At the r2SCANh level, Rb2Cu2TiS4 in P42/mcm shows a calculated maximum gap around the Fermi energy of 2.493 eV and a calculated ε(lowest unoccupied) − ε(highest occupied) of 2.493 eV. In the lab, it shows a band gap of 2.19 eV (optical absorption).

At the B3LYP level, Si at the P position in ε-VPO<sub>5</sub> in No. 9 (1 in every 4 substituted) (remark: doubtful: the run may have ended in a false, metastable or unconverged electronic or spin state) shows a calculated maximum gap around the Fermi energy of 2.882 eV, a calculated ε(lowest unoccupied) − ε(highest occupied) of 0.000 eV, a total spin magnetic moment of the cell of 0.250 Bohr magnetons and a highest spin moment of any atom of 0.084 Bohr magnetons.